Computed values

With revTPSS, we obtain for antiperovskite Fe3ZnN (remark: the magnetic order is undecided) a magnetization M of 1.21 μ_B/atom. In the lab, it shows a saturation moment per atom of 0.9576 μB (5 K, magnetometry).
Calculations on Zr9CoPd9Pb8Bi (space group Imm2) with DFT-PBEsol yield a density of 10.38 g/cm3, an energy above the lowest-energy combination of other phases of 69 meV atom⁻¹ and an electronic DOS g(EF) of 0.31 per eV per atom.
Calculations on Sr3ScInSb4 (space group P2/m) with DFT (r2SCAN) yield a magnetization M of 0.00 μ_B/atom.
Calculations on Ti4Fe2Pd3Sn4 (space group P4_2/nmc) with DFT (r2SCAN) yield a modulus of rigidity (G) of 55 GPa and a Young's modulus E of 144 GPa.
With DFT (r2SCAN), we obtain for a (010)-oriented Ho2Rh3Ge5 surface (space group Ibam) a γ_surf of 1.25 J/m2.
Calculations on Cu2NiF8 (space group P2/c) with r²SCAN+U yield a site magnetic moment (max.) of 1.64 μB, a magnetisation μ0M of 0.00 T and an energy change from FM to the most stable non-FM ordering of -134 meV per magnetic atom.
With r²SCAN+rVV10, we obtain for HgBe4Se5 (space group I-4) a computed smallest direct gap of 2.94 eV.
With r²SCAN+rVV10, we obtain for Fe2Ni2PdAs4 (space group Cm) an E_form of -0.21 eV per atom.
With DFT (r2SCAN), we obtain for HfTi2N4 (space group C2/c) a computed smallest direct gap of 1.14 eV.
Calculations on a (02-21)-oriented Li2O surface (space group P-3) with DFT (r2SCAN) yield a γ_surf of 0.67 J/m2.
Calculations on HPC-Bi2O3 (compare: structure) with RPBE against the same structure relaxed again yield a ΔE (RPBE) relative to the lower-lying structure in the trial report of 83 meV atom⁻¹.
Calculations on Zr3NbFe8 (space group P-4m2) with r²SCAN+rVV10 yield a density of 7.79 g/cm3, an energy above the lowest-energy combination of other phases of 14 meV atom⁻¹, an E_coh per atom of 5.49 eV per atom and an electronic DOS g(EF) of 0.68 per eV per atom.
With PBEsol+DMFT at 600 K with a fixed double counting, paramagnetic, we obtain for Co3Cu5 (space group R-3m) (double counting: fixed, bands: pbesol, kelvin: 600) a charge gap of the paramagnetic DMFT solution of 0.0 eV, a m*/m_band (DMFT) of 2.63, a coefficient of the T-linear electronic heat capacity per formula unit in DMFT of 77.7 mJ/(mol K²), a largest PM-state long-lived site magnetic moment along one axis calculated with DMFT of 0.96 μB and a largest equal-time local moment ⟨m_z²⟩^(1/2) from dynamical mean-field theory (DMFT) of 1.64 μB.
With DFT (r2SCAN), we obtain for Pt3C (space group P2_1/m) (remark: the magnetic order is undecided) a site magnetic moment (max.) of 0.22 μB, a magnetisation μ0M of 0.11 T, an unsigned degree of spin polarisation at EF of 9 % and an energy change from FM to the most stable non-FM ordering of 0.0 meV per magnetic atom.
Calculations on Ti2NbO5 (space group P-1) with r²SCAN+U (remark: the magnetic order is undecided) yield a magnetization M of 0.12 μ_B/atom.
Calculations on MnFe2Pd (space group P6_3/mmc) with DFT (r2SCAN) yield a V/N of 13.7 Å3/atom.
With DFT (r2SCAN), we obtain for InGe3N5 (space group Pm) a magnetization M of 0.00 μ_B/atom.
With r²SCAN+U, we obtain for CuMoO4 (space group C2/c) an incompressibility of 9 GPa. Measurements on CuMoO4 (γ, P-1) find a bulk modulus of 68 GPa (powder, third-order Birch-Murnaghan fit, B0' = 3.1, high-pressure XRD).
With DFT (r2SCAN), we obtain for the (113) surface of Cd3NiCr8S16 (space group Cc) (remark: may be polar) a γ_surf of 0.83 J/m2.
Calculations on MnZrSe3 (space group P-31m) with r²SCAN+rVV10 yield a magnetization M of 0.00 μ_B/atom.
With r²SCAN+rVV10, we obtain for FeSc2TaS6 (space group I-4m2) a density of 4.26 g/cm3, an energy above the lowest-energy combination of other phases of 71 meV atom⁻¹, an E_coh per atom of 5.54 eV per atom and an electronic DOS g(EF) of 0.32 per eV per atom.
With r²SCANh, we obtain for SrO2 (space group P1) a V/N of 15.2 Å3/atom. In the lab, SrO2 (I4/mmm) shows a volume of 13.76 Å³/atom (diffraction).
Calculations on Y2S3 (space group P-4m2) with r²SCAN+rVV10 yield a V/N of 22.2 Å3/atom. In experiments on Y2S3 (P21/m), the volume is 23.57 Å³/atom (293 K, diffraction).
Calculations on Pt2SiAs (space group P2_1/m) with DFT (r2SCAN) yield a modulus of rigidity (G) of 48 GPa and a Young's modulus E of 129 GPa.
Calculations on NiFeInO4 (space group P2_1/m) with r²SCAN+U yield an E_form of -1.60 eV per atom.
Calculations on Na14LaTcSi4O20 (space group I-4) (start: HSE06) with G0W0@HSE06 yield a difference between the lowest direct and fundamental band gaps (E_dir − Eg) from G₀W₀ on top of HSE06 of 0.00 eV.
Calculations on a (10-10)-oriented Ni3AlSi2 surface (space group P6/mmm) (ISPIN = 1) with DFT (r2SCAN) yield a γ_surf of 1.83 J/m2.
With r²SCAN+rVV10, we obtain for Rb2Cr2Se2S (space group C2/m) an E_form of -0.94 eV per atom.
With DFT (r2SCAN), we obtain for Fe2B3 (space group P2_1/m) (remark: the magnetic order is undecided) a magnetization M of 0.00 μ_B/atom.
With DFT (r2SCAN), we obtain for Rb2K2ZrPo4 (space group Pnma) a magnetization M of 0.00 μ_B/atom.
With hybrid DFT (HSE06), we obtain for Fe5GeO8 (space group F-43m) a computed E_gap of 0.89 eV.
Calculations on NiIn2Sb3 (space group Amm2) with r²SCAN+rVV10 yield a V/N of 28.6 Å3/atom.